Computed values

Q: What does r²SCAN give for intermetallic Ba8PdAu2Zn (space group P2/m, No. 10)?
A: The theoretical band gap including spin-orbit coupling is 0.00 eV.

Q: What does r²SCAN give for Co2Ni9Ir (space group P4/mmm)?
A: The 3d-projected electron count per Co site in the occupied bands is 7.7, the normalized first moment of the occupied Co 3d projected density of states about EF is -3.07 eV, the 3d-projected electron count per Ni site in the occupied bands is 8.8, the normalized first moment of the occupied Ni 3d projected density of states about EF is -2.46 eV, the 5d-projected electron count per Ir site in the occupied bands is 8.1 and the normalized first moment of the occupied Ir 5d projected density of states about EF is -3.45 eV.

Q: What does r2SCAN+U give for rubidium zinc plutonium oxide (Rb2ZnPu3O12) (space group P-1, No. 2)?
A: The volume is 17.1 Å3/atom.

Q: What does r²SCAN give for intermetallic Tb5Au2Bi (space group I4/mcm, No. 140)?
A: The volume is 27.1 Å3/atom.

Task: estimate the r2SCAN+U result for CsFe(SO4)2 (space group P-3, No. 147).
Answer: bulk-to-shear modulus ratio 1.27, longitudinal acoustic velocity 4.17 km/s, speed of sound (transverse waves) 2.58 km/s, Debye velocity 2.85 km/s, θD 341 K and minimum lattice thermal conductivity κ_min 0.84 W/mK

Q: What does r²SCAN give for intermetallic ScMgPtGa (space group F-43m, No. 216)?
A: The density of states at the Fermi level with spin-orbit coupling is 0.45 per eV per atom.

Q: What does r2SCAN+rVV10 give for sodium gold antimonide (Na2AuSb) (space group Cmcm, No. 63)?
A: The bulk-to-shear modulus ratio is 1.85, the longitudinal acoustic velocity is 2.93 km/s, the speed of sound (transverse waves) is 1.64 km/s, the Debye velocity is 1.83 km/s, the θD is 186 K and the minimum lattice thermal conductivity κ_min is 0.40 W/mK.

Task: estimate the r2SCAN+rVV10 result for CdI2 (space group P-3m1).
Answer: volume 35.9 Å3/atom
Measurements on CdI2 (P3m1) find a volume of 35.48 Å³/atom (diffraction).

Task: estimate the HSE06 result for Cs2TiI4 (space group Fmmm).
Answer: theoretical VBM–CBM gap 2.54 eV

Q: What does r2SCAN+rVV10 shifted to the HSE06 gap give for ordered KSn0.5Ge0.5Cl3 (space group R3, No. 146)?
A: The long-wavelength refractive index is 1.87, the optical dielectric constant is 3.50, the n(589 nm) is 1.96, the long-wavelength refractive-index anisotropy is 0.020, the Δn(589 nm) is 0.022 and the Vd is 12.

Task: estimate the r2SCAN+U result for cesium europium manganese oxide (CsEuMnO3) (space group Cmcm, No. 63).
Answer: unsigned quadrupole coupling constant (QCC) of Mn 70.3 MHz and frequency of the uppermost Mn NQR line 19.6 MHz

Q: What does r²SCAN give for K6Cu2O5 (space group C2/m)?
A: The volume is 19.2 Å3/atom.